First-principles data

We ran optB88-vdW on a 2D sheet of TaSnS4 in P2/m (2 layers) and found that its density of states within about 0.2 eV of the Fermi energy is 0.386 states/eV per atom. We ran GGA-PBEsol on a neutral antimony monovacancy (V_Sb) (site 3 of 3) in Ga2Al2AsSb3 in Pm (32-atom cell, from the pure elements) and found that its ΔEf is 2.36 eV. When silver diphosphide (AgP2) in P21/c is calculated with PBE+D3, the calculated min. direct gap is 0.631 eV. When the (111) fcc palladium surface (4.6 Å film) is calculated with revPBE, the work function is 4.92 eV. Experimentally, the (111) surface of Pd (Fm-3m) has a work function of 5.55 eV ((111) face). We ran DFT-LDA on a 2D sheet of InGaSe2 in P63mc (1 layer) and found that its heat of formation is -0.47 eV atom⁻¹. When the (11-20) ZnPtAs2 surface in R3m (6.1 Å film) is calculated with GGA-PBE, the surface energy σ is 0.39 J m⁻². We ran GGA-PBE on the (100) surface of Ta3Ga2 in P4/mbm (3.4 Å film) (remark: doubtful: it includes the strain energy of another functional's geometry) and found that its surface energy σ is 2.49 J m⁻². When the (100) InGa2N3 surface in Cmc21 (5.0 Å film) is calculated with revPBE+D3(BJ), the E_vac − E_CBM is 4.58 eV. When a neutral hydrogen interstitial defect (H_i) in C15b MgCu4Sn (24-atom cell) is calculated with DFT-LDA, the density of states within about 0.4 eV of the Fermi energy is 0.161 states/eV per atom. When the (010) SnSi5 surface in Imm2 (11.9 Å film, hydrogen-capped) is calculated with PET-OMat-S (machine-learned potential), the surface energy referenced to the bulk and molecular H2 is 0.090 J m⁻². We ran r²SCAN on the (110) facet of silica (SiO2) in C2221 (4.4 Å film) and found that its avg. NN distance rNN is 1.623 angstrom, its separation of the film's two opposite outermost atomic planes is 2.234 angstrom and its minimum distance between any two atoms is 1.604 angstrom. We ran Stillinger-Weber (force field) on CdHg7Zn2Te10 in P1 and found that its Voigt–Reuss–Hill shear modulus is 15.89 GPa, its E_Hill is 42.59 GPa, its highest Gamma-point phonon wavenumber of the calculated cell is 255.6 cm^-1 and its ΔE_mix vs. Cm Cd4ZnTe5 and Cm Hg4ZnTe5 is -0.025 meV/atom. We ran HSE06@PBE on the (001) GeSiO4 surface in C2 (6.3 Å film) and found that its E_vac − E_VBM is 9.51 eV. When the (100) TiW surface in Cmmm (6.3 Å film) is calculated with r²SCAN, the avg. NN distance rNN is 2.635 angstrom, the separation of the film's two opposite outermost atomic planes is 4.711 angstrom and the minimum distance between any two atoms is 2.614 angstrom. When the (110) KRbAu2 surface in Fm-3m (14.5 Å film) is calculated with PBE+D3, the E_vac − E_VBM is 2.68 eV. We ran GGA-PBE on Ag4Br3Cl in Pm-3m and found that its cell parameter a is 5.785 angstrom. When ScInN2 in P4/mmm is calculated with HSEsol, the calculated Eg is 1.65 eV. We ran MACE-MPA-0 (machine-learned potential) on HfZrGeSiO8 in I-4 and found that its volume per atom is 10.4 Å³ per atom. When VTaC2 in R-3m is calculated with GGA-PBE, the cell parameter a is 3.079 angstrom and the c-axis lattice parameter is 14.88 angstrom. When a neutral Cu vacancy in Cu3TeS3Cl in R3m (32-atom cell, from the pure elements) is calculated with GGA-PBEsol (remark: doubtful: it includes the strain energy of another functional's geometry), the ΔEf is 0.63 eV. We ran GGA-PBEsol on the (001) orthorhombic indium monosulfide surface (5.9 Å film) and found that its calculated Eg is 0.74 eV. Measurements on bulk InS (orthorhombic, Pnnm) find a band gap of 2.11 eV (single crystal, 10 K, optical absorption). When the (11-20) SnGe2 surface in P3m1 (6.3 Å film, hydrogen-capped) is calculated with GGA-PBE, the E_vac − E_VBM is 4.59 eV. We ran PW91 on the (11-20) delafossite CuRhO2 surface in R-3m (4.6 Å film) (remark: doubtful: it includes the strain energy of another functional's geometry) and found that its surface energy σ is 1.46 J m⁻². We ran r²SCAN on YScF6 in Fm-3m (remark: doubtful) and found that its direction-averaged hole mass mh (harmonic mean) is 4.005 m_e. When the (010) surface of WCu in Cmme (8.2 Å film) is calculated with GGA-PBE (remark: doubtful), the DOS at EF is 0.683 states/eV per atom. When a substitutional arsenic impurity at the selenium site (As_Se) (next to 2 Cd and 2 Hg) in Cd3HgS2Se2 in Pmm2 (1 in 8) is calculated with GGA-PBE (remark: doubtful), the substitutional energy is 1.60 eV. We ran SevenNet-0 (machine-learned potential) on the (110) beta′-AgCd surface (9.4 Å film) and found that its surface energy σ is 0.55 J m⁻². When the (10-11) ilmenite-type sodium niobate surface in R-3 (17.9 Å film) is calculated with r²SCAN, the E_vac − E_CBM is 2.57 eV. When a (010) film of MgZn2S3 (about 12 Å thick ({110} on the underlying cubic axes)) is calculated with DFT-LDA, the cell parameter a is 6.592 angstrom, the b-axis length is 6.606 angstrom, the avg. NN distance rNN is 2.287 angstrom and the vertical distance between the top and bottom atoms is 9.924 angstrom. We ran GGA-PBEsol on a substitutional tin impurity at the arsenic site (Sn_As) (site 2 of 2) in Ga2PAs in R3m (1 in 8) and found that its cell parameter a is 3.929 angstrom, its c-axis lattice parameter is 38.90 angstrom, its average distance from the dopant site to its 4 nearest neighbors is 2.546 angstrom and its per-atom volume change ΔV/V0 is 1.539 %. We ran PW91 on a (001) film of HfNi (about 10 Å thick) and found that its work function is 4.06 eV. When a neutral native oxygen interstitial (O_i) in MgSiP2O8 in Amm2 (24-atom cell, from the pure elements) is calculated with GGA-PBEsol, the ΔEf is 2.67 eV.